Compound	Space group	Case	experiment	Method	Result
InGaS3	Cmc21	+1.5% biaxial strain in the (010) plane	unstrained InGaS3 (P61): band gap 2.73 eV (imaging spectroscopic ellipsometry)	HSE06+D3	theoretical band gap 2.68 eV
Nb₄N₅	I4/m	under biaxial strain of -1.6% in the (001) plane	-	HSE06	theoretical band gap 0.00 eV
ZnPd₂Ca₂	Immm	-	-	PBEsol	formation energy -0.66 eV per atom
IrO2	P42/mnm	-1.5% uniaxial strain along [001]	unstrained IrO2 (rutile, P42/mnm): resistivity 28 μΩ cm (single crystal, in the basal plane, 300 K, resistivity), resistivity 49 μΩ cm (single crystal, along c, 300 K, resistivity)	r2SCAN	resistivity from phonons at 300 K (in the basal plane) 7.378 μΩ cm; resistivity from phonons at 300 K (along c) 13.02 μΩ cm; electron-phonon coupling constant λ 0.170; electrons' mean free path at 300 K 15.16 nm